DFT results

Formula & Space group & Case & Theory & Result & measured \\
\hline
tetragonal CsAuCl3 perovskite & I4/mmm & - & vdW-DF-cx & cell length a 7.353 angstrom; lattice parameter c 10.814 angstrom & a = 7.49, c = 10.87 Å (tetragonal perovskite superlattice) \\
AgAlTe$_2$ & I$\bar{4}$2d, No. 122 & - & OFR2 & mean atomic volume 29.9 Å3/atom & volume = 29.31 Å³/atom (diffraction) \\
CdI2-type MnI$_2$ & - & - & SCAN & enthalpy of formation -0.72 eV per atom & formation enthalpy = -59.3 kcal/mol (298 K) \\
Ba$_2$GdInTe$_5$ & Cmc2$_1$, No. 36 & - & r²SCAN+rVV10 & mean atomic volume 36.4 Å3/atom & volume = 35.32 Å³/atom (153 K, diffraction) \\
carlinite (Tl$_2$S) & - & at the r2SCAN+rVV10 geometry & LC-ωPBE & theoretical E$_{gap}$ 5.01 eV & band gap = 1.12 eV (anti-CdI2-type superstructure, optical absorption) \\
matlockite-type BaClF & - & - & PBE & C33 57.7 GPa; C44 18.1 GPa; C66 20.1 GPa & C33 = 65.6 GPa (sound velocities), C44 = 20.4 GPa (sound velocities), C66 = 23.8 GPa (sound velocities) \\
vulcanite CuTe & - & - & HSE06+D3 & enthalpy of formation -0.10 eV per atom & formation enthalpy = -23.6 kJ/mol (powder, 298 K, emf) \\
tetragonal U$_3$Si & - & - & r²SCANh & mean atomic volume 19.4 Å3/atom & volume = 19.77 Å³/atom (diffraction) \\